Computed values

According to r²SCAN, RuRh (space group C2) has a volume per atom of 13.6 A^3/atom.
At the GGA-PBE level, Rb₂MnTe₂ (space group Ibam) shows a volume per atom of 40.7 A^3/atom. In the lab, it shows a volume of 39.08 Å³/atom (diffraction).
According to GGA-PBEsol, InGaPSb (space group P3m1) (+1% biaxial strain in the (0001) plane) has a volume per atom of 27.4 A^3/atom.
According to MACE-MPA-0 (machine-learned potential), CsMo₂N₆ (space group Fd3̄m) (under 7.5 GPa pressure) has a volume per atom of 15.7 A^3/atom.
According to GGA-PBE, In₂PbP₂ (space group Cmcm) (uniaxial strain ∥ [100]: +0.8%) has a volume per atom of 26.5 A^3/atom.
At the MACE-MPA-0 (machine-learned potential) level, ordered Si₂.₅Ge₀.₅C₂ (space group P3m1) (under 4 GPa pressure) (remark: doubtful: it relaxed to a cell whose proportions differ from the given one's by over 8%) shows a volume per atom of 11.8 A^3/atom.
According to r²SCAN, RbNb₂O₅ (space group Cmmm) ((001)-plane biaxial strain: -1.5%) has a volume per atom of 12.4 A^3/atom.
At the LDA level, rock-salt yttrium monoselenide (space group Fm3̄m) shows a volume per atom of 22.4 A^3/atom. As measured, it has a volume of 23.76 Å³/atom (diffraction).